Sc2Fe3Ir (P6_3/mmc, no. 194) was studied in r²SCAN (remark: doubtful), where its length of lattice vector a equals 4.963 angstrom and its lattice parameter c equals 8.410 angstrom.
Within r²SCAN, Y4N2STe2 (C2/m, no. 12) is found to have a length of lattice vector a of 13.88 angstrom, a lattice parameter b of 4.022 angstrom and a lattice parameter c of 10.43 angstrom.
Within HSE06, Ir substituting for Nb (site 1 of 2) in BiNbO4 (P-1) (1 in 4) is found to have a length of lattice vector a of 5.549 angstrom, a lattice parameter b of 7.685 angstrom, a lattice parameter c of 7.800 angstrom, an average distance from the dopant site to its 6 nearest neighbors of 1.953 angstrom and a relative change in volume per atom of -2.032 %.
Ca4Ni3Bi8 (P-4m2, no. 115) was studied in r²SCAN, where its length of lattice vector a equals 4.542 angstrom and its lattice parameter c equals 19.54 angstrom.
C substituting for N in Y5N (R-3m) (1 in 4) was studied in r²SCAN, where its length of lattice vector a equals 3.550 angstrom, its lattice parameter c equals 44.91 angstrom, its average distance from the dopant site to its 6 nearest neighbors equals 2.465 angstrom and its relative change in volume per atom equals 1.097 %.
Within r²SCAN, Sr substituting for La in LaNbSi3 (P63/mmc) (1 in 6) is found to have a length of lattice vector a of 6.224 angstrom, a lattice parameter c of 5.848 angstrom, an average distance from the dopant site to its 12 nearest neighbors of 3.194 angstrom and a relative change in volume per atom of 0.337 %.
Within r²SCAN, S substituting for O (4-fold site) in BaCoSe2O8 (R-3) (1 in 24) is found to have a length of lattice vector a of 5.102 angstrom, a lattice parameter c of 22.79 angstrom, an avg. dopant–NN distance of 2.103 angstrom and a relative change in volume per atom of 4.253 %.
Within r²SCAN, V2CoGa (P4/mmm) is found to have a length of lattice vector a of 3.560 angstrom and a lattice parameter c of 3.922 angstrom.
Within r²SCAN, an Al dopant on a Zn site (Al_Zn) in MgZnRhO4 (Imma, no. 74) (1 in 4) is found to have a length of lattice vector a of 5.866 angstrom, a lattice parameter b of 6.026 angstrom, a lattice parameter c of 8.363 angstrom, an average distance from the dopant site to its 4 nearest neighbors of 1.816 angstrom and a relative change in volume per atom of -1.667 %.
Within GGA-PBEsol, an Al dopant on a Zn site (Al_Zn) in Pd8AuZn2 (Immm, no. 71) (1 in 6) is found to have a length of lattice vector a of 4.042 angstrom, a lattice parameter b of 6.833 angstrom, a lattice parameter c of 11.89 angstrom, an average distance from the dopant site to its 10 nearest neighbors of 2.602 angstrom and a relative change in volume per atom of -0.001 %.
Within r²SCAN, an Au dopant on a Cu site (Au_Cu) (next to 6 Ag, 2 Cu and 4 Sn) in Ag2CuSn (Pm, no. 6) (12.5% Au) is found to have a length of lattice vector a of 5.834 angstrom, a lattice parameter b of 4.669 angstrom, a lattice parameter c of 10.30 angstrom, an average distance from the dopant site to its 12 nearest neighbors of 2.924 angstrom and a relative change in volume per atom of 1.130 %.
MnFe3Ni3 (R3m, no. 160) was studied in GGA-PBEsol (remark: doubtful), where its length of lattice vector a equals 2.441 angstrom and its lattice parameter c equals 42.28 angstrom.
Within GGA-PBEsol, a (101) film of BaMg (about 12 Å thick) is found to have a length of lattice vector a of 4.295 angstrom, a lattice parameter b of 6.045 angstrom, a nearest-neighbor distance averaged over all atoms of 3.557 angstrom and a geometric thickness (center to center of the outermost atoms) of 9.422 angstrom.
Within r2SCAN+D3(BJ), Br substituting for S (site 1 of 2) in Hf3ZrS2Se6 (P3m1) (1 in 8) is found to have a length of lattice vector a of 3.732 angstrom, a lattice parameter c of 24.57 angstrom, an average distance from the dopant site to its 3 nearest neighbors of 2.800 angstrom and a relative change in volume per atom of 0.330 %.
Within r²SCAN, NbPt2 (Immm, no. 71) is found to have a length of lattice vector a of 2.807 angstrom, a lattice parameter b of 3.969 angstrom, a lattice parameter c of 8.521 angstrom, a calculated density of 16.90 g/cm3, a nearest-neighbor distance averaged over all atoms of 2.802 angstrom and a min. internuclear distance of 2.801 angstrom. In experiments on it, a = 2.801, b = 3.951, c = 8.459 Å (diffraction, on the paper's own axes).
Within r²SCAN, Ba2CuWO6 (I4/mmm, no. 139) is found to have a length of lattice vector a of 5.544 angstrom and a lattice parameter c of 8.772 angstrom.
Within HSE06, MgCdHgTe3 (Cm, no. 8) is found to have a length of lattice vector a of 15.30 angstrom, a lattice parameter b of 4.632 angstrom, a lattice parameter c of 6.511 angstrom, a calculated density of 5.727 g/cm3, a nearest-neighbor distance averaged over all atoms of 2.812 angstrom and an interaxial angle β in the conventional cell of 115.2 °.
Within GGA-PBEsol, Sn substituting for Cr in Cr2InS4 (I41/amd) (1 in 8) is found to have a length of lattice vector a of 7.303 angstrom, a lattice parameter c of 10.33 angstrom, an average distance from the dopant site to its 6 nearest neighbors of 2.673 angstrom and a relative change in volume per atom of 3.399 %.
A vanadium dopant on a Zn site in Cu2ZnGeTe4 (I-42m, no. 121) (1 in 5) was studied in r²SCAN, where its length of lattice vector a equals 6.039 angstrom, its lattice parameter c equals 12.01 angstrom, its average distance from the dopant site to its 4 nearest neighbors equals 2.671 angstrom and its relative change in volume per atom equals 0.457 %.
Within r²SCAN, permingeatite (Cu3SbSe4) is found to have a length of lattice vector a of 5.661 angstrom and a lattice parameter c of 11.31 angstrom. As measured, Cu3SbSe4 (I-42m) has a = 5.654, c = 11.256 Å (tetragonal).
ErPb15S16 (Im-3m, no. 229) was studied in GGA-PBEsol, where its length of lattice vector a equals 11.78 angstrom.
Rh2Al2Ge (C2/m, no. 12) was studied in r²SCAN, where its length of lattice vector a equals 7.168 angstrom, its lattice parameter b equals 4.137 angstrom, its lattice parameter c equals 5.171 angstrom, its calculated density equals 7.199 g/cm3, its nearest-neighbor distance averaged over all atoms equals 2.505 angstrom and its average distance from Al to its 11 nearest neighbors equals 2.772 angstrom.
Mo3Ru2Ni (P-6m2) was studied in r²SCAN, where its length of lattice vector a equals 2.734 angstrom, its lattice parameter c equals 13.07 angstrom, its calculated density equals 10.77 g/cm3, its nearest-neighbor distance averaged over all atoms equals 2.671 angstrom and its min. internuclear distance equals 2.622 angstrom.
Within r2SCAN+rVV10, a Cl dopant on a S site (Cl_S) (site 4 of 4) in W2SnS4Se2 (P1, no. 1) (1 in 16) is found to have a length of lattice vector a of 3.338 angstrom, a lattice parameter b of 6.544 angstrom, a lattice parameter c of 9.182 angstrom and a relative change in volume per atom of 1.686 %.
Within r²SCAN, Ge4Si9C (Cm, no. 8) is found to have a length of lattice vector a of 16.43 angstrom, a lattice parameter b of 3.780 angstrom, a lattice parameter c of 9.271 angstrom, a calculated density of 3.452 g/cm3, a nearest-neighbor distance averaged over all atoms of 2.247 angstrom and an interaxial angle β in the conventional cell of 111.9 °.
Within HSE06, a Sn dopant on a Si site (Sn_Si) in Mg2SiO4 (magnesium orthosilicate) (Cmc2_1, no. 36) (1 in 6) is found to have a length of lattice vector a of 2.808 angstrom, a lattice parameter b of 9.501 angstrom, a lattice parameter c of 9.464 angstrom, an average distance from the dopant site to its 6 nearest neighbors of 2.035 angstrom and a relative change in volume per atom of 4.328 %.
W4Ir5Zn (P4/mmm, no. 123) was studied in r²SCAN, where its length of lattice vector a equals 2.780 angstrom, its lattice parameter c equals 18.94 angstrom, its calculated density equals 19.99 g/cm3, its nearest-neighbor distance averaged over all atoms equals 2.713 angstrom and its min. internuclear distance equals 2.665 angstrom.
A (100) thin film of V4N3 (about 8 Å thick) was studied in GGA-PBEsol, where its length of lattice vector a equals 4.035 angstrom, its lattice parameter b equals 7.948 angstrom, its nearest-neighbor distance averaged over all atoms equals 1.946 angstrom and its geometric thickness (center to center of the outermost atoms) equals 6.432 angstrom.
Within GGA-PBEsol, a Sb dopant on a Sn site (Sb_Sn) in CuSn2 (Fm-3m, no. 225) (1 in 16) is found to have a length of lattice vector a of 6.400 angstrom, an average distance from the dopant site to its 4 nearest neighbors of 2.764 angstrom and a relative change in volume per atom of 0.177 %.
A Ga dopant on an Au site (Ga_Au) (4-fold site) in La2IrAu3Al4 (C222, no. 21) (1 in 9) was studied in r²SCAN, where its length of lattice vector a equals 6.203 angstrom, its lattice parameter b equals 6.229 angstrom, its lattice parameter c equals 10.44 angstrom, its average distance from the dopant site to its 4 nearest neighbors equals 2.533 angstrom and its relative change in volume per atom equals -0.198 %.
Within GGA-PBEsol, AlGa5P4As2 (Cm, no. 8) is found to have a length of lattice vector a of 6.746 angstrom, a lattice parameter b of 3.909 angstrom, a lattice parameter c of 19.10 angstrom, a calculated density of 4.282 g/cm3, a nearest-neighbor distance averaged over all atoms of 2.371 angstrom and an average distance from Al to its 4 nearest neighbors of 2.376 angstrom.
SrSn2Te3 (C2/m) was studied in r²SCAN, where its length of lattice vector a equals 7.945 angstrom, its lattice parameter b equals 13.87 angstrom and its lattice parameter c equals 4.596 angstrom.